Calculated properties

crystal, symmetry, case, functional, remark, volume [Å³ per atom], measured
InMg2Sr, P4/mmm, -, PET-MAD-S 1.6 (machine-learned potential), doubtful: it relaxed to a cell whose proportions differ from the given one's by over 8%, 28.7, -
Al2Cu2S3Se, C2, -, PET-OMAD-S+D3(BJ) (machine-learned potential), -, 18.2, -
Ni3Y2Si5, Ibam, -, DFT (PBE), -, 15.1, -
ZrN, P63/mmc, -, LAK, -, 12.9, ZrN (Fm-3m): volume 11.99 Å³/atom (diffraction)
2H-InAs, -, "biaxial ε∥ = -2.4%, (11-20) plane", SevenNet-l3i5 (machine-learned potential), -, 28.8, unstrained InAs (F-43m): volume 27.79 Å³/atom (diffraction)
cubic Laves phase Ir2La, -, -, r2SCAN meta-GGA, -, 19.1, volume 18.92 Å³/atom (diffraction)
Si5CGe4, R3m, uniaxially strained by -2% along [0001], GFN1-xTB (tight binding), -, 20.4, -
Cs2HfBr3I3, R3m, -, WC, -, 38.7, -
PdIrGe, P63/mmc, at 4 GPa, DFT (PBEsol), -, 14.1, -
NiAs-type MoN, -, pressure: 7.5 GPa, PET-OMat-S (machine-learned potential), -, 9.8, MoN (P63mc) at ambient pressure: volume 10.01 Å³/atom (diffraction)
NbTa2HfC4, Cm, "biaxial ε∥ = -2.25%, (001) plane", DFT (PBEsol), -, 10.9, -
BiSbCr2O6, R3, -, DFT (PBE), -, 12.9, -
V2Ti4HfN7, R3m, -, DFT (PBEsol), -, 9.4, -
Al3B5N8, Pm, -, DFT-LDA, -, 9.5, -
CoAgCu2, C2/m, -, DFT (PBE), -, 13.3, -
MgZnTe2, P3m1, -, r2SCAN+D3(BJ), -, 30.5, -